MgGa2HfN4 (P2/m) | PET-MAD-S 1.6 (machine-learned potential) | bulk modulus: 220 GPa
V₉Cr₄ (R-3m), with the lattice vectors of V₉W₄ | r²SCAN (remark: doubtful) | density of states within about 0.4 eV of the Fermi level: 0.854 states/eV per atom | spin polarisation near the Fermi level: 20.67 % | largest spin moment on one atom: 3.148 μB
Ti3Au (P4/mmm), on the lattice of Zr3Au | HSE | calculated band gap: 0.00 eV; vs experimental value: unstrained Ti3Au (A15, Pm-3n): band gap 0 eV (a metal, no gap)
CaZnAsH (R-3m) | r²SCAN-L (remark: doubtful: it includes the strain energy of another functional's geometry) | formation energy: -0.78 eV/atom
SO₂ (Aea2) | HSE06+D3 | calculated band gap: 4.54 eV
BaIrPbO₆ (P312) | GGA-PBEsol | net magnetic moment: 0.10 μB/atom
Zr₄NiGa (P4/mcc), pressurized to 6 GPa | v2-sregTM | density of states within about 0.4 eV of the Fermi level: 1.178 states/eV per atom
SrPbMo₂O₈ (I-4) | GGA-PBEsol | hole mass (harmonic mean over directions): 1.973 m_e
MoAu5 (P-62m) | EAM (force field) | shear modulus (Hill average): 28.08 GPa | Young's modulus (Hill average): 79.51 GPa | elastic constant C11: 200.6 GPa | elastic constant C12: 147.5 GPa | elastic constant C13: 123.7 GPa | elastic constant C33: 226.6 GPa
Hf2Zr3Se4Te6 (Cm), -1.5% uniaxial strain along [100] | rev-vdW-DF2 | density of states within about 0.4 eV of the Fermi level: 0.286 states/eV per atom | energy relative to the unstrained cell: 1.134 meV/atom | uniaxial stress, positive in tension: -0.861 GPa
IrBiS (P213), -2.4% uniaxial strain along [001] | r²SCAN+D3(BJ)+SOC | calculated band gap: 0.78 eV
Mn₂NiMoO₆ (R3), pressurized to 4 GPa | SOGGA11 | net magnetic moment: 0.78 μB/atom
C₂₀H₈Se₂ (P2₁/c) | LDA | calculated band gap: 1.97 eV
KLi₂Pb₂Cl₈ (P-1) | GGA-PBEsol | density of states within about 0.4 eV of the Fermi level: 0.223 states/eV per atom
Pd₂Co₃Ni₂ (R3m), ε_biax = -3% in the (11-20) plane | r²SCAN | density of states within about 0.2 eV of the Fermi level: 1.019 states/eV per atom | spin polarisation near the Fermi level: -73.94 % | largest spin moment on one atom: 2.035 μB
C₁₀H₄N₄S₄ (P2₁/c) | r²SCAN+D3(BJ) | volume: 12.8 Å³/atom; vs experimental value: volume 13.06 Å³/atom (291 K, diffraction)
Au₅Mn₂Sb (I4/mmm) | vdW-DF-cx | net magnetic moment: 0.00 μB/atom
Mn₈Ga (I4/mmm) | GAM (remark: doubtful: a missing or small moment may come from starting with too little spin, or none) | density of states within about 0.2 eV of the Fermi level: 1.359 states/eV per atom
ZnGeN₂ (R3m) | r²SCAN | lattice constant a: 3.184 Å | lattice constant c: 15.82 Å | density: 5.953 g/cm³ | mean distance to the nearest neighbour: 1.872 Å
Sr₃Ag₂Zn₂As₄ (P-3m1) | r²SCAN | volume: 24.1 Å³/atom
Mg₂Hf₂Nb (I4/mmm) | GGA-PBEsol | volume: 20.8 Å³/atom
Co₂Pd₃Ni (C2/m) | optB88-vdW | net magnetic moment: 0.89 μB/atom
CuMn₂Se₄ (Fd-3m), tetrahedral magnetic structure | HSE | calculated band gap: 0.00 eV
Hg₂Cd₄S₃Se₃ (P3m1), ε_biax = -0.8% in the (0001) plane | HSE | calculated smallest direct gap: 0.976 eV | energy relative to the unstrained cell: 1.196 meV/atom | mean in-plane stress, positive in tension: -0.763 GPa